Task: estimate the HSE06 result for ordered Mg$_{0.5}$Zn$_{0.5}$O (space group R-3m).
Answer: calculated largest energy gap near the Fermi level 4.131 eV and calculated HOMO-LUMO gap 4.131 eV
As measured, Mg0.5Zn0.5O (alloy) has a band gap of 4.5 eV (film, metastable solid solution).

Q: What does vdW-DF-cx give for LaYTa2O8 (space group P2)?
A: The calculated largest energy gap near the Fermi level is 3.877 eV and the calculated HOMO-LUMO gap is 3.877 eV.

Q: What does GGA-PBE give for a neutral Hf vacancy (site 1 of 2) in SnHf2SiO8 (space group Imm2) (24-atom cell)?
A: The calculated largest energy gap near the Fermi level is 1.691 eV and the calculated HOMO-LUMO gap is 0.000 eV.

Task: estimate the GGA-PBEsol result for Ga substituting for Zn (site 3 of 4) in ZnS (space group R3m) (1 in 16) (remark: doubtful: the moment doesn't fit the electron count, so bands are partly filled on this k-mesh).
Answer: calculated largest energy gap near the Fermi level 1.625 eV and calculated HOMO-LUMO gap 0.000 eV
Experiment gives undoped ZnS (β, F-43m) a band gap of 3.54 eV (300 K).

Q: What does HSE06@PBE give for hafnium oxide (space group P4$_2$/nmc)?
A: The calculated largest energy gap near the Fermi level is 6.477 eV and the calculated HOMO-LUMO gap is 6.477 eV.
In the lab, HfO2 (phase not stated) shows a band gap of 5.78 eV.

Q: What does GGA-PBE give for Ge3Si7 (space group Cm) (remark: doubtful: the k-points may have missed a band edge, or a crossing of bands)?
A: The calculated largest energy gap near the Fermi level is 0.446 eV and the calculated HOMO-LUMO gap is 0.446 eV.
As measured, Si0.7Ge0.3 (alloy, amorphous) has an optical gap of 1.55 eV (film, hydrogenated (a-Si1-xGex:H), glow discharge).

Q: What does PBE0@PBE give for ordered Ga$_{0.5}$Al$_{0.5}$N (space group Cm)?
A: The calculated largest energy gap near the Fermi level is 4.943 eV and the calculated HOMO-LUMO gap is 4.943 eV.

Q: What does r²SCAN give for a neutral Se monovacancy (site 3 of 4) in MoS$_2$Se$_2$W (space group P3m1) (supercell of 36 atoms)?
A: The calculated largest energy gap near the Fermi level is 0.437 eV and the calculated HOMO-LUMO gap is 0.437 eV.
As measured, MoS2Se2W (alloy, P63/mmc) has an optical gap of 1.74 eV (nanostructure, UV-Vis absorbance).

Q: What does WC give for Cl substituting for O in antifluorite K2O (space group Fm-3m) (1 in 8)?
A: The calculated largest energy gap near the Fermi level is 1.386 eV and the calculated HOMO-LUMO gap is 0.000 eV.

Q: What does r²SCAN give for AlAsGa$_2$P$_2$ (space group P3m1)?
A: The calculated largest energy gap near the Fermi level is 1.834 eV and the calculated HOMO-LUMO gap is 1.834 eV.

Q: What does BLYP give for a 2D sheet of GST124?
A: The calculated largest energy gap near the Fermi level is 0.505 eV and the calculated HOMO-LUMO gap is 0.505 eV.

Q: What does GGA-PBE give for an Ag substitutional on Mg (4-fold site) in Mg$_2$O$_4$Pt (space group Imma) (1-in-8 replacement) (remark: doubtful: the moment doesn't fit the electron count, so bands are partly filled on this k-mesh)?
A: The calculated largest energy gap near the Fermi level is 0.745 eV and the calculated HOMO-LUMO gap is 0.000 eV.